Calculated properties

crystal	symmetry	case	method	volume [Å³ per atom]	measured
KNaAu2O4	C2/m	-	r2SCAN+rVV10	14.5	-
Sc₂Hf₅O₁₃	P1, triclinic	-	r²SCAN	11.3	-
Cs₄ZrSe₄	P4̄2₁c, tetragonal	-	GGA-PBE	45.2	-
Hf₁₁Ge₅O₃₂	P2, monoclinic	-	HSE	11.1	-
TlAgF₆	P4/mnc, tetragonal	-	r²SCAN	13.6	-
GeTa3Se6	P6322	no spin	r²SCAN	22.1	-
Cs₂TlAsI₆	Fm3̄m, cubic	-	r2SCAN+rVV10	44.5	-
K₂RuSbO₆	R3̄, rhombohedral	-	HSE	15.0	-
LiNiCo₃O₈	R3̄m, rhombohedral	-	r²SCAN	10.1	-
Zr₉Be₈Si₄Te₃	P6̄2m, hexagonal	-	r²SCAN	16.7	-
Sr4Cu2S3	P-3m1	-	r²SCAN	25.9	-
Zr3TiCdAl2	Pmmm	-	r²SCAN	19.4	-
chalcopyrite BeSnAs2	I-42d	-	r²SCAN	22.2	-
VFe₂B₂	Cmmm, orthorhombic	-	r²SCAN	9.1	-
K₂Co₂O₅	Aea2, orthorhombic	-	r2SCAN+U	18.6	-
niobium tetrafluoride (NbF₄)	C2/m, monoclinic	-	r2SCAN+rVV10	13.0	-
ScTcH8	I-4	no spin	r²SCAN	8.3	-
Lu₂Fe₁₅Al₂	R3̄m, rhombohedral	-	GGA-PBE	13.1	-
LiB3CO3	C2	-	r²SCAN	7.4	-
Hf(SeO3)2	P21/c	-	r2SCAN+rVV10	15.2	-
CsK₂Lu₃O₆	C2/m, monoclinic	-	HSE	16.2	-
In2TiBr6	P-3	-	r2SCAN+rVV10	30.1	-
CaSc₄Si₃	Cmcm, orthorhombic	-	GGA-PBE	21.0	-
SrTaF₇	Cmcm, orthorhombic	-	r²SCAN	19.6	-
TiMnP	Pnma, orthorhombic	-	GGA-PBE	12.8	-
Li14Si5	R3m	-	GGA-PBE	14.3	-
bismuth orthoborate (BiBO₃)	Pna2₁, orthorhombic	-	r²SCAN	12.4	BiBO3 (P21/c): volume = 13.07 Å³/atom (diffraction)
BaPbZr2O6	R3	-	GGA-PBE	15.0	-
CsBaI₃	Pnma, orthorhombic	-	r2SCAN+rVV10	47.6	-
GdV₂Ru₄Si₂	P4/nmm, tetragonal	-	r²SCAN	15.2	-
CaCuF₄	I4/mcm, tetragonal	-	r2SCAN+rVV10	12.3	volume = 12.43 Å³/atom (diffraction)
CaCr2O4	Fd-3m	-	r²SCAN	11.7	CaCr2O4 (Pmmn): volume = 11.79 Å³/atom (diffraction)